{"compound": "hexagonal lithium phosphide", "method": "PET-OMAD-S (machine-learned potential)", "atomic volume [Å³/atom]": 14, "experiment": "volume 14.63 Å³/atom (167 K, diffraction)"}
{"compound": "Cd3ZnTe4", "space_group": "Cm", "method": "BEEF-vdW", "atomic volume [Å³/atom]": 35}
{"compound": "orthorhombic Sb2Te5", "space_group": "Fdd2", "method": "MACE-MPA-0 (machine-learned potential)", "atomic volume [Å³/atom]": 43}
{"compound": "Rb2VCl3F", "space_group": "Immm", "method": "r²SCAN", "remark": "not the ground state", "atomic volume [Å³/atom]": 25}
{"compound": "D0a NbNi3", "method": "r²SCAN", "atomic volume [Å³/atom]": 12, "experiment": "volume 12.44 Å³/atom (diffraction)"}
{"compound": "monoclinic CoRhAg2Te8", "space_group": "C2/m", "method": "SevenNet-0 (machine-learned potential)", "atomic volume [Å³/atom]": 27}
{"compound": "tetragonal ordered AgGa0.5Al0.5Se2", "space_group": "I-4", "method": "LDA", "atomic volume [Å³/atom]": 24}
{"compound": "monoclinic ordered HgGeP1.5As0.5", "space_group": "C2", "method": "mBEEF", "atomic volume [Å³/atom]": 23}
{"compound": "ScAl3O6", "space_group": "P-6m2", "method": "SCAN+rVV10", "atomic volume [Å³/atom]": 10}
{"compound": "tetragonal BeCd4S5", "space_group": "I-4", "system": "at 0.5 GPa", "method": "PBEsol", "atomic volume [Å³/atom]": 22}
{"compound": "cubic Hf3Sn", "space_group": "Pm-3n", "method": "r²SCAN", "atomic volume [Å³/atom]": 22}
{"compound": "Al5AsSb4", "space_group": "R3m", "method": "MACE-MPA-0 (machine-learned potential)", "atomic volume [Å³/atom]": 29}
{"compound": "ThCr2Si2-type SrCo2Si2", "method": "r²SCAN+rVV10", "atomic volume [Å³/atom]": 16}
{"compound": "cubic tungsten dioxide (WO2)", "space_group": "Fm-3m", "system": "-0.5% (001) biaxial strain", "method": "LDA", "atomic volume [Å³/atom]": 10, "experiment": "unstrained WO2 (P21/c): volume 11.09 Å³/atom (diffraction)"}
{"compound": "orthorhombic ordered Mg0.75Cd0.25O", "space_group": "Pmmm", "system": "+0.75% [100] uniaxial strain", "method": "r²SCAN+D3(BJ)", "atomic volume [Å³/atom]": 10}
{"compound": "tetragonal Li2CdSnS4", "space_group": "I-42m", "system": "-3% (001) biaxial strain", "method": "r²SCAN", "atomic volume [Å³/atom]": 22, "experiment": "unstrained Li2CdSnS4 (Pmn21): volume 22.48 Å³/atom (296 K, diffraction)"}